DFT results

Task: estimate the MS2 result for brucite magnesium hydroxide [P-3m1, No. 164].
Answer: isotropic shear modulus 40.4 GPa, Young's modulus (isotropic average) 96.2 GPa, polycrystalline Poisson's ratio ν 0.190, C11 169 GPa, C12 48.2 GPa and C13 12.2 GPa
When it is measured, the shear modulus is 35.8 GPa (Brillouin elastic constants), the C11 is 156.7 GPa (brucite, trigonal, single crystal, 300 K, Brillouin scattering), the C12 is 44.4 GPa (brucite (CdI2-type, trigonal), single crystal, 300 K, Brillouin spectroscopy) and the C13 is 12 GPa (brucite, trigonal, single crystal, 300 K, Brillouin scattering).

Task: estimate the B3LYP result for Na2SO3 [P-3].
Answer: calculated energy gap 6.79 eV

Task: estimate the HSE06, corrected for spin-orbit coupling result for bismuth tungstate [Pca21, No. 29].
Answer: ΔHf -1.53 eV atom⁻¹
Experimentally, Bi2WO6 (Pca21) has a formation enthalpy of -1441 kJ/mol (oxide-melt solution calorimetry).

Q: What does r²SCAN+D3 give for bismuth thiophosphate [Ibca, No. 73]?
A: The mean atomic volume is 23.8 Å3/atom.
As measured, it has a volume of 24.13 Å³/atom (diffraction).

Q: What does SCAN give for CaC2-type LuC2 [I4/mmm]?
A: The lattice parameter along the a axis is 3.546 Å and the lattice parameter c is 6.011 Å.
In experiments on it, a = 3.563, c = 5.964 Å (CaC2 type, 297 K, neutron diffraction).

Q: What does PBEsol-1/2 give for Rb3Ta2AsS11 [Cc] (on the r2SCAN+rVV10 structure)?
A: The calculated Eg (direct) is 2.07 eV.
Measurements on it find an optical gap of 2.21 eV (powder, electronic absorption spectroscopy).

Task: estimate the HSE06+D3 result for cesium hexafluorohafnate [P-3m1, No. 164].
Answer: lattice parameter along the a axis 6.359 Å and lattice parameter c 4.959 Å
As measured, it has a = 6.39, c = 5 Å (hexagonal, powder, X-ray diffraction card).

Task: estimate the r²SCAN0 result for α-samarium [R-3m, No. 166].
Answer: lattice parameter along the a axis 3.729 Å and lattice parameter c 26.845 Å
Measurements on Sm (R-3m) find a = 3.629, c = 26.2 Å (hexagonal axes, X-ray diffraction).

Q: What does vdW-DF3-opt2 give for inyoite (CaB3O3(OH)5·4H2O) (remark: it relaxed far from the starting structure)?
A: The bulk elastic modulus is 36 GPa.

Task: estimate the rev-vdW-DF2 result for calcite CaCO3 [R-3c].
Answer: calculated energy gap 5.05 eV

Task: estimate the HSE06+D3 result for green phase BaSm2CuO5.
Answer: lattice parameter along the a axis 12.243 Å, b 5.697 Å and lattice parameter c 7.195 Å
In the lab, it shows a = 12.405, b = 5.744, c = 7.283 Å (diffraction, on the paper's own axes).

Task: estimate the SCAN result for Ba3Dy2P4S16 [Pbcn, No. 60].
Answer: mean atomic volume 25.1 Å3/atom
Experiment gives Ba3Dy2P4S16 (Pbcn) a volume of 24.72 Å³/atom (293 K, diffraction).

Task: estimate the DFT (PBE) result for θ-Fe4Al13 [C2/m].
Answer: ΔHf -0.32 eV atom⁻¹

Task: estimate the HSE06+D3 result for ilmenite-type nickel titanate (remark: D3 may have made this false; in its own antiferromagnetic order).
Answer: magnetic moment per atom 0.00 Bohr magnetons per atom
In experiments on it, the saturation moment per atom is 0.446 μB (in a saturating field, 1.5 K, pulsed-field magnetisation).

Task: estimate the DFT (PBE) result for TaCl4 [C2/m].
Answer: ΔHf -1.36 eV atom⁻¹
In experiments on it, the formation enthalpy is -705 kJ/mol, or -1.461 eV/atom (monoclinic, 298 K).

Task: estimate the BLYP result for ThCr2Si2-type LaPd2As2.
Answer: lattice parameter along the a axis 4.467 Å and lattice parameter c 10.686 Å

Task: estimate the rev-vdW-DF2 result for A15 niobium-germanium [Pm-3n, No. 223].
Answer: compressional wave velocity vp 5.52 km/s, vT 2.66 km/s and Debye temperature θD 347 K
As measured, it has a longitudinal speed of sound of 5.78 km/s (300 K), a transverse speed of sound of 2.9 km/s (300 K) and a Debye temperature of 302 K (calorimetric, low-temperature specific heat).

Q: What does MS2 give for chalcopyrite zinc silicon phosphide?
A: The C33 is 152 GPa, the C44 is 77.8 GPa and the C66 is 76.1 GPa.

Q: What does HSE06+D3 give for La3S4 [I-43d, No. 220]?
A: The bulk elastic modulus is 93 GPa.
Measurements on it find a bulk modulus of 71.3 GPa (experimental value quoted in Table 1).

Task: estimate the DFT (PBE) result for sperrylite (platinum diarsenide).
Answer: lattice parameter along the a axis 6.058 Å
As measured, it has a = 5.92 Å (sperrylite, pyrite type).

Task: estimate the optB86b-vdW result for CaCu5-type lanthanum pentanickel.
Answer: lattice parameter along the a axis 4.958 Å and lattice parameter c 3.951 Å
In the lab, it shows a = 5.018 Å (X-ray diffraction).

Task: estimate the r²SCAN+rVV10 result for CaC2-type cerium dicarbide (remark: in its own antiferromagnetic order).
Answer: magnetic moment per atom 0.00 Bohr magnetons per atom

Task: estimate the PBE0 result for thorium dioxide [Fm-3m, No. 225].
Answer: mean atomic volume 14.5 Å3/atom
As measured, ThO2 (Fm-3m) has a volume of 14.57 Å³/atom (diffraction).

Task: estimate the HSEsol result for lawrencite (FeCl2) [R-3m].
Answer: static relative permittivity 5.7